First-principles data

PBEsol predicts that CoLaGe (space group P4/nmm) has an incompressibility of 69 GPa.

r2SCAN predicts that ordered Mg0.25Cd0.75Te (space group R3m) has an E_form of -0.69 eV per atom.

r2SCAN gives MnCaSiO5 (space group C2/c) a largest local moment of 2.34 Bohr magnetons, a μ0M of 0.00 T and an energy of the lowest non-ferromagnetic order relative to the ferromagnetic state of -47 meV per magnetic atom.

r2SCAN predicts that Sn6Pt2Ni (space group I4/mmm) has a shear modulus of 31 GPa and a Young's modulus of elasticity of 84 GPa.

r2SCAN predicts that Hf2Ba5S11 (space group P-1) has a mass per unit volume of 4.55 g/cm^3, an energy above the convex hull of competing phases of 50 meV/atom and a cohesive energy Ec of 5.05 eV per atom.

r2SCAN, quasi-harmonic to first order predicts that V2Nb3Ta2B4C4 (space group Immm) has a mean linear thermal expansion coefficient at 300 K from r2SCAN of 5.3 10⁻⁶/K, a mean αL (r²SCAN, 300–1000 K) of 6.6 10⁻⁶/K, a thermodynamic Gruneisen parameter γth at T = 300 K from the r2SCAN meta-GGA of 1.68 and a r2SCAN thermal pressure coefficient at 300 K of 4.75 MPa/K.

r2SCAN predicts that the (211) surface of half-Heusler MnIrSb (space group F-43m) has a γ_surf of 1.41 J m⁻².

r2SCAN+rVV10 gives the Pt9Ca3K2P7(12-31) surface (space group P-6) (different surface termination) a γ_surf of 0.88 J m⁻².

r2SCAN predicts that Ir3RhGe4 (space group Pm) has a V/N of 15.5 Å³ per atom.

HSE06 gives RhBO3 (space group R-3c) a theoretical band-gap energy of 3.14 eV.

r2SCAN+rVV10 gives Ga7Se10 (space group C2) an E_form of -0.66 eV per atom.

r2SCAN gives the (010) surface of La3BC2O (space group Cmcm) a work function φ of 2.00 eV.

When Sn2BF7 (P21/c) is measured, the volume is 16.80 Å³/atom (diffraction). r2SCAN+rVV10 predicts that Sn2BF7 (space group Pnma) (spin polarization neglected) has a V/N of 15.2 Å³ per atom.

Experimentally, GaAs0.25Sb0.75 (alloy, F-43m) has a band gap of 0.68 eV (polycrystal, 300 K, optical). HSE06 predicts that Ga4Sb3As (space group I-42m) has a theoretical band-gap energy of 0.86 eV.

r2SCAN+rVV10 predicts that the Y3Ge5Br(010) surface (space group Cmcm) has a γ_surf of 0.24 J m⁻².

r2SCAN gives AlAu2ThSi (space group P4/nmm) a shear modulus of 55 GPa and a Young's modulus of elasticity of 146 GPa.